1. tetragonal digallium pentatelluride (Ga2Te5) (space group I4/m), Mn_Te (4-fold site), 1 of 20 replaced: PBEsol energy of substitution 0.90 eV
2. monoclinic Au4Ag4GaSn (space group C2): WC calculated bandgap energy 0.00 eV
3. tetragonal Pt3Ag5 (space group P4/mmm): PBEsol (remark: without LO-TO splitting) highest phonon wavenumber at q = 0 (without LO–TO splitting) 186 1/cm
4. Fe3Pt4Ni2 (space group C2/m), (100) surface, 3.9 Å film: AM05 E_vac − EF 4.22 eV
5. Pb3SSeTe (space group P21/m), (110) surface, 7.7 Å film: mBEEF (remark: doubtful: it includes the strain energy of another functional's geometry) specific surface energy 0.20 J m⁻²
6. CrRh (space group Cmmm), (100) surface, 5.7 Å film: r2SCAN (remark: doubtful) DOS near EF (about ±0.2 eV) 1.071 states/eV per atom
7. cubic dilithium sulfide(1 1 0) surface, 16.1 Å thick film: PBEsol specific surface energy 0.58 J m⁻²
8. trigonal TiWN2(11-20) surface (space group P3m1), 7.6 Å thick film: r2SCAN+D3(BJ) specific surface energy 1.59 J m⁻²
9. orthorhombic TiTaNbCo9 (space group Amm2): r2SCAN a 3.579 Å, lattice parameter b 5.066 Å, c 15.20 Å
10. orthorhombic HfRhSi(0 0 1) surface (space group Pnma), 11.1 Å thick film: HSE06 E_vac − EF 3.71 eV
11. orthorhombic In3P2As (space group Pmn2_1): PBEsol volume per atom 26.3 Å3/atom
12. CrIr2Rh (space group Ama2), Ru substituting for Rh, 1 in 8: PBEsol energy of substitution -0.04 eV
13. coesite (SiO2) (space group C2/c), Se substituting for Si (site 2 of 2), 1 in 8: r2SCAN energy of substitution 9.08 eV
14. tetragonal Sc4PtIn3 (space group P4/mmm), V_Sc^{0} (12-fold site), 32-atom simulation cell, with respect to the elemental phases: PBEsol (remark: doubtful) E_form 1.49 eV
15. Hf4C3 (space group R-3m), (10-11) surface, 14.1 Å film: r2SCAN E_vac − EF 4.32 eV
16. trigonal ordered W0.5Mo0.5Ru3 (space group P-3m1): HSEsol calculated bandgap energy 0.00 eV
17. AgAuS2 (space group P21/c), neutral S vacancy (site 1 of 2), 32-atom cell, from the pure elements: rev-vdW-DF2 (remark: doubtful: it includes the strain energy of another functional's geometry) E_form 1.90 eV
18. monoclinic Sr2Ag (space group C2/m), Ba_Sr (3-fold site), 1 of 24 replaced: PET-OMAD-S (machine-learned potential) energy of substitution 0.14 eV
19. ZnO2 (space group Pa-3), W substituting for Zn, 1 in 8: HSE06 calculated maximum bandgap in the neighbourhood of the Fermi energy 2.482 eV, calculated energy gap between occupied and unoccupied states 2.482 eV; vs measured: ZnO2 (Pa-3): band gap 4.6 eV (nanostructure, optical absorption)
20. trigonal CdGeTeO6(11-20) surface (space group P312), 5.1 Å thick film: r2SCAN+rVV10 calculated bandgap energy 1.60 eV
21. monoclinic SnPb5SeTe2S3 (space group Pm): r2SCAN calculated bandgap energy 0.64 eV
22. orthorhombic SrMg2AsP (space group Cmmm): r2SCAN calculated bandgap energy 0.92 eV
23. BaCaZn2Ge2 (space group P-3m1), (11-20) surface, 8.7 Å film: r2SCAN EA 3.05 eV
24. triclinic CsPbInBr5Cl (space group P1): SevenNet-l3i5 (machine-learned potential) S-wave velocity of the polycrystalline material 0.966 km s⁻¹, θD^el 91.37 K